Simulation summary

Q: What does PBE give for GeSiCSn [P3m1]?
A: The density of states within about 0.4 eV of the Fermi level is 0.184 states/eV per atom.

Q: What does PBE give for Cr₂CGe MAX phase [#194]?
A: The density of states within about 0.2 eV of the Fermi level is 0.970 states/eV per atom, the spin polarisation near the Fermi level is 8.52 % and the largest spin moment on one atom is 0.184 μB.

Task: estimate the revPBE result for Rh₂AuAg [#10].
Answer: volume 16.3 Å³ per atom

Task: estimate the PBEsol result for fcc elemental potassium.
Answer: lattice constant a 6.557 Å, density 0.921 g/cm³ and mean distance to the nearest neighbour 4.637 Å
When K (cubic, Im-3m) is measured, the density is 0.86 g/cm³ (293 K).

Task: estimate the SevenNet-0 (machine-learned potential) result for La2TiFeO6 [P4/mmm].
Answer: lowest optical phonon at the zone centre (negative if imaginary) -134.2 cm⁻¹

Task: estimate the PBEsol result for Sc2CS [R3m] (on the lattice of In2CS).
Answer: lowest optical phonon at the zone centre (negative if imaginary) 67.13 cm⁻¹

Q: What does optB88-vdW give for AgZn₃ [#187] (+2.4% biaxial strain in the (0001) plane) (remark: doubtful)?
A: The density of states within about 0.2 eV of the Fermi level is 0.248 states/eV per atom, the mean Fermi velocity is 11.03 10⁵ m/s and the energy relative to the unstrained cell is 6.299 meV/atom.

Task: estimate the PBEsol result for CuPt-ordered In₀.₅Ga₀.₅Sb (remark: without LO-TO splitting).
Answer: highest zone-center phonon 204 cm⁻¹

Task: estimate the r2SCAN result for ordered W₀.₅Mo₀.₅Se₂ [#187] (+1.5% biaxial strain in the (0001) plane).
Answer: hole mass (harmonic mean over directions) 0.755 m_e

Task: estimate the PBE+U result for Cr₃Mn₃O₈ [#2].
Answer: magnetic moment 0.07 μB per atom

Task: estimate the rev-vdW-DF2 result for Ge₂BiSb₃Te₈ [#6] (+1.5% biaxial strain in the (001) plane).
Answer: lattice constant a 7.569 Å, lattice constant b 4.359 Å, lattice constant c 13.82 Å, density 6.448 g/cm³, mean distance to the nearest neighbour 3.000 Å and shortest distance from Ge to its first shell of neighbours 2.866 Å

Q: What does PBEsol give for HgCd₂O₃ [#8]?
A: The volume is 16.9 Å³ per atom.

Task: estimate the RPBE result for La3Si2 [P4/mbm].
Answer: density of states within about 0.2 eV of the Fermi level 1.141 states/eV per atom

Task: estimate the PBEsol result for ordered Ga₀.₈₇₅Al₀.₁₂₅P [#115] (-2.4% biaxial strain in the (001) plane).
Answer: electron effective mass 0.32 electron masses

Q: What does PBEsol0 give for Ta2O5 [I4/mmm]?
A: The computed band gap is 3.78 eV.
In experiments on Ta2O5 (Amm2), the band gap is 4.0 eV (powder, diffuse reflectance).

Task: estimate the PBE+D3(BJ) result for Bi₂SSeTe [#160].
Answer: electron effective mass 0.14 electron masses

Q: What does PBE+D3(BJ) give for ordered TaS₀.₅Se₁.₅ [#160] (+3% biaxial strain in the (0001) plane)?
A: The volume is 21.6 Å³ per atom.

Task: estimate the rSCAN result for an atomically thin sheet of ReSSe (remark: doubtful).
Answer: work function 4.45 eV

Task: estimate the PBE result for W3Mo2 [C2/m].
Answer: density of states within about 0.2 eV of the Fermi level 0.533 states/eV per atom

Q: What does PBEsol give for cubic strontium titanium trioxide?
A: The bulk modulus is 185 GPa.
In the lab, it shows a bulk modulus of 176 GPa.

Q: What does rev-vdW-DF2 give for ZnPbO₂ [#99] (+1.6% uniaxial strain along [110])?
A: The volume is 16.4 Å³ per atom.

Q: What does PBE give for ScMn₅Sn₂C₂ [#139] (-1.5% biaxial strain in the (110) plane)?
A: The magnetic moment is 1.52 μB per atom.

Q: What does r2SCAN give for an atomically thin sheet of NbSSe (-1.5% biaxial strain in its plane)?
A: The density of states within about 0.2 eV of the Fermi level is 0.848 states/eV per atom.

Q: What does PBEsol give for Nb3VC2N2 [R3m] (on the lattice of Hf3VC2N2)?
A: The density of states within about 0.2 eV of the Fermi level is 0.516 states/eV per atom.

Task: estimate the SevenNet-l3i5 (machine-learned potential) result for HfNbCr₂Al₂C₂ [#156].
Answer: bulk modulus 167 GPa

Q: What does r2SCAN give for ordered Mg₀.₂₅Cd₀.₇₅S₀.₅Se₀.₅ [#8] (-2% biaxial strain in the (001) plane)?
A: The hole mass (harmonic mean over directions) is 0.351 m_e.

Task: estimate the r2SCAN result for ordered PbGe₀.₂₅Sn₀.₇₅ [#3].
Answer: density of states within about 0.2 eV of the Fermi level 0.165 states/eV per atom

Q: What does PBE give for InAlO₃ [#160] (-0.8% uniaxial strain along [0001])?
A: The mean transverse strain is 0.234 %.

Task: estimate the PBE result for CsCl-type rubidium iodide (+2% biaxial strain in the (001) plane).
Answer: volume 46.9 Å³ per atom
As measured, unstrained RbI (Fm-3m) has a volume of 49.47 Å³/atom (diffraction).

Task: estimate the PBE result for BaSr₂Zr₃O₉ [#164] (remark: doubtful: it includes the strain energy of another functional's geometry).
Answer: formation energy -3.29 eV per atom

Q: What does PBEsol give for SnSi₂CGe₂ [#119] (-0.8% biaxial strain in the (001) plane)?
A: The lattice constant a is 3.652 Å, the lattice constant c is 16.89 Å, the density is 4.898 g/cm³, the mean distance to the nearest neighbour is 2.238 Å, the shortest distance from C to its first shell of neighbours is 2.053 Å and the longest distance from C to its first shell of neighbours is 2.053 Å.

Q: What does PBE give for Fe₃Co₄Ni₂Si₃ [#164]?
A: The formation energy is -0.32 eV per atom.